DFT results

crystal & space group & system & experiment & method & average volume per atom [Å^3/atom] \\
\hline
NaSbBr$_{4}$ & C2/c, monoclinic & - & - & r²SCAN+rVV10 & 31.8 \\
Sr(Ru$_{x}$As$_{1-x}$)$_{2}$O$_{6}$ (x = 0.25) & P$\bar{3}$1m, trigonal & random substitutional alloy & - & r2SCAN meta-GGA & 12.8 \\
Lu2RuSnO7 & Fd-3m & random alloy & - & r2SCAN meta-GGA & 12.0 \\
AgIn(Te$_{1-x}$Se$_{x}$)$_{2}$ (x = 0.1) & I$\bar{4}$2d, tetragonal & random substitutional alloy & - & r²SCAN+rVV10 & 32.8 \\
MoSi2-type Ti$_{2}$Pd & - & - & volume 16.00 Å³/atom (diffraction) & r2SCAN meta-GGA & 15.9 \\
InTa0.9Nb0.1O4 & P2/c & random alloy & - & r2SCAN meta-GGA & 12.1 \\
MoTe2 & P63mc & - & MoTe2 (P63/mmc): volume 24.96 Å³/atom (diffraction) & r²SCAN+rVV10 & 26.1 \\
Ba0.5Sr1.5In2O5 & Ima2 & random alloy & - & r2SCAN meta-GGA & 16.0 \\
AlSb0.364P0.636 & F-43m & random alloy & - & r²SCAN+rVV10 & 23.3 \\
Pd$_{2}$PtI$_{6}$ & C2/m, monoclinic & - & - & r²SCAN+rVV10 & 32.3 \\
ordered Cd$_{0.2}$Zn$_{0.8}$Se & I$\bar{4}$m2, tetragonal & - & - & r2SCAN meta-GGA & 23.9 \\
LaY0.25Pd0.75O3 & Pnma & random alloy & - & r2SCAN meta-GGA & 13.6 \\